Within r²SCAN, substitutional niobium on the tin site (Nb_Sn) in SnSiGe2 in P6_3mc, hexagonal (under +0.8% of biaxial strain in the (0001) plane (on the ordered crystal's own axes), 25% Nb) is found to have a D(E) averaged from about 0.4 eV below to about 0.4 eV above E_F of 0.232 states/eV per atom.
Within PBE, the (110) NaCl-type HfC surface (8.1 Å film) is found to have a work function Φ of 3.7 eV. In experiments on HfC (Fm-3m), the work function is 4.63 eV.
Within r²SCAN, a sheet of H2FeO2 (remark: doubtful: the moment doesn't fit the electron count, so bands are partly filled on this k-mesh) is found to have a maximum local spin moment of 3.713 Bohr magnetons.
the (100) MnP surface in Pnma, orthorhombic (5.1 Å film) was studied in PBEsol, where its ⟨d_NN⟩ equals 2.279 Å, its height difference between the highest and lowest nuclei in the film equals 4.466 Å and its minimum atomic pair distance r_min equals 2.266 Å.
Within optB88-vdW, the neutral hydrogen interstitial (H_i) in alpha-cristobalite SiO2 in P4_12_12, tetragonal (24-atom cell) is found to have a net spin magnetisation per cell of 1 Bohr magnetons and a maximum local spin moment of 0.373 Bohr magnetons.
Within HSEsol, a 2D sheet of NbCrS4 is found to have a computed band-gap energy of 0.0 eV.
Within PBE+D3(BJ), a sheet of InGaSeTe in Cm (1 layer) is found to have a m_e* of 0.19 m0.
rock-salt RbCl in Fm-3m was studied in HSEsol, where its computed band-gap energy equals 6.2 eV. When RbCl (Fm-3m) is measured, the band gap is 8.5 eV (rock salt, mostly low-temperature values).
Mg2SO in I-42d, tetragonal was studied in MACE-MPA-0 (machine-learned potential), where its E_mix (ref. MgO and MgS, both P42/mnm) equals 157.7 meV per atom.
the (010) Bi2Sb2SeTe5 surface in Cm, monoclinic (4.3 Å film) was studied in PBE, where its computed band-gap energy equals 1.2 eV.
L12 PdNi3 was studied in MEAM (force field), where its speed of sound (longitudinal, polycrystalline) equals 5.487 km s⁻¹, its transverse elastic wave velocity in the polycrystal equals 2.846 km s⁻¹ and its θ_D from the mean sound velocity equals 413.0 K.
A neutral missing tantalum atom (v_Ta) (site 2 of 2) in NbTa3Si4C8 in I-4m2, tetragonal (32-atom cell) was studied in WC, where its D(E) averaged from about 0.4 eV below to about 0.4 eV above E_F equals 0.348 states/eV per atom.
Within PBEsol, the (010) surface of C54 TiSi2 in Fddd (10.3 Å film) is found to have a D(E) averaged from about 0.2 eV below to about 0.2 eV above E_F of 0.578 states/eV per atom.
Within PBE, the (11-20) surface of MoSiC2 in P63mc (4.7 Å film) is found to have a D(E) averaged from about 0.2 eV below to about 0.2 eV above E_F of 0.329 states/eV per atom.
Within PBE+D3(BJ), a 2D sheet of As2Sb2SeTe5 in Pm, monoclinic (2 layers) (remark: doubtful) is found to have an electron affinity of 4.1 eV.
Pb3CdO4 in P4mm, tetragonal was studied in HSE06@PBE, where its computed band-gap energy equals 2.4 eV.
Within PET-MAD-S 1.6 (machine-learned potential), substitutional vanadium on the tungsten site in MoWTaN3 in P3m1, trigonal (1 in 4) is found to have a ΔE_sub of -2.7 eV.
Within PBEsol, GaIn2Sb3 in Imm2, orthorhombic is found to have a lowest optical-branch frequency at the BZ center (negative for an imaginary mode) of 36.83 cm^-1.
SnGeS2Se2 in Pm, monoclinic was studied in PBE+D3(BJ), where its a equals 5.863 Å, its lattice constant b equals 3.634 Å, its c-axis length equals 6.308 Å, its volumetric mass density equals 5.108 g/cc, its ⟨d_NN⟩ equals 2.528 Å and its conventional-cell β equals 90.11 °.
Within MACE-MPA-0 (machine-learned potential), the (11-20) PbSiC2 surface in R3m, rhombohedral (6.8 Å film) is found to have an E_surf of 0.1 J/m².
Within PBE, the (010) InNi2YLu surface in Amm2, orthorhombic (7.7 Å film) is found to have a work function Φ of 3.0 eV.
AlRu2Ta in P4/mmm, tetragonal was studied in PBEsol, where its mean atomic volume equals 14 A^3/atom.
the (010) AlAgSSe surface in Cc, monoclinic (8.3 Å film) was studied in HSE03, where its electron affinity equals 3.8 eV.
Within PBEsol, a (100)-cut slab of WMg (about 12 Å thick) is found to have a work function Φ of 3.7 eV.
SnFe2PbO6 in R3, rhombohedral was studied in PBEsol, where its a equals 5.386 Å and its c-axis length equals 14.10 Å.
SnSi2 in F222, orthorhombic (under +1.6% of biaxial strain in the (110) plane) was studied in PBEsol, where its a equals 5.718 Å, its lattice constant b equals 5.892 Å and its c-axis length equals 17.71 Å.
A sheet of Si5C3 was studied in PBE, where its VBM depth below vacuum equals 4.9 eV.
Sn4SiCGe4 in Imm2, orthorhombic was studied in PBEsol, where its average distance between each Sn atom and its closest neighbour equals 2.411 Å.
Within PBE, the (100) surface of HfO2 in Pca21 (7.9 Å film) is found to have an E_surf of 1.1 J/m².
Within rev-vdW-DF2, a sheet of MnNiP2S6 in C2 (1 layer) is found to have a cleaving energy of 0.3 J/m².
TaRuPb2O6 in P4/mmm, tetragonal was studied in PBEsol, where its mean atomic volume equals 13 A^3/atom.
Within PBE, the (11-20) surface of Sc2CS in P3m1 (5.7 Å film) is found to have a computed E_g (direct) of 1.013 eV.